DFT results

Q: What does PBE+D3(BJ) give for Mo2ReS8W in Cm?
A: The density of states N(E) averaged over approximately EF ± 0.4 eV is 0.237 states/eV per atom.

Task: estimate the PBE result for Co2GeHf3 in Fd-3m.
Answer: ΔHf -0.48 eV per atom

Task: estimate the PBE result for AgCo in P-6m2.
Answer: V/N 14.7 Å3/atom

Q: What does PBE give for CdO3Zn2 in Cmc21 (+2% biaxial (001) strain at constant perpendicular cell length)?
A: The calculated smallest valence-to-conduction band gap at the same k-point is 0.220 eV.

Q: What does SevenNet-0 (machine-learned potential) give for Se3TeTi4 in P-6m2?
A: The lowest zone-center optical phonon frequency (negative if imaginary) is 73.13 cm-1.

Q: What does PBE+U give for CdCsF6V in Imma?
A: The a-axis lattice constant is 7.808 Å, the unit-cell edge length b is 7.866 Å and the lattice parameter c is 10.85 Å.

Task: estimate the r2SCAN result for monoclinic hafnium oxide in P21/c (+1% biaxial (010) strain at constant perpendicular cell length).
Answer: calculated smallest valence-to-conduction band gap at the same k-point 4.611 eV
When unstrained HfO2 (monoclinic, P21/c) is measured, the smallest direct gap is 5.61 eV (powder, 300 K, diffuse reflectance).

Task: estimate the rSCAN result for wurtzite indium phosphide (ε_biax = +2% in the (0001) plane).
Answer: lowest zone-center optical phonon frequency (negative if imaginary) 60.81 cm-1

Q: What does HSE06@PBE give for HfO6Si2 in C222 (12 GPa)?
A: The calculated electronic band gap is 6.41 eV.

Q: What does RPBE give for As4GaSc2Y in Pmmm (5 GPa)?
A: The density of states N(E) averaged over approximately EF ± 0.2 eV is 0.196 states/eV per atom.

Task: estimate the MACE-MPA-0 (machine-learned potential) result for CdMgO6Sn2 in R3 (ε_biax = +1% in the (0001) plane).
Answer: V/N 12.7 Å3/atom

Q: What does LDA give for Ni4Al2BiSb in Pm (+1% uniaxial strain along [001])?
A: The density of states N(E) averaged over approximately EF ± 0.2 eV is 0.415 states/eV per atom, the strain energy is 0.534 meV atom⁻¹ and the axial stress under uniaxial loading (tensile positive) is 1.043 GPa.

Task: estimate the PBE result for Y3Co9Ni4B2 in P6/mmm.
Answer: a-axis lattice constant 4.928 Å and lattice parameter c 10.91 Å

Task: estimate the PBE result for bcc tungsten.
Answer: D_calc 18.91 g/cc, mean nearest-neighbour distance 2.757 Å, a-axis lattice constant 3.184 Å and mean distance between the tungsten site and the 8 closest atoms 2.757 Å
Experiment gives W (Im-3m) a density of 19.3 g/cm³ (bcc, wire) and a = 3.16 Å (bcc, pyrolytic deposit).

Q: What does LDA give for zinc-blende SiGe in F-43m (+2.4% biaxial strain in the (110) plane)?
A: The V/N is 21.4 Å3/atom.

Q: What does r2SCAN give for AgAuCuSn in P3m1 (-2% biaxial strain in the (0001) plane)?
A: The εzz (z normal to the (0001) plane) is 2.136 %.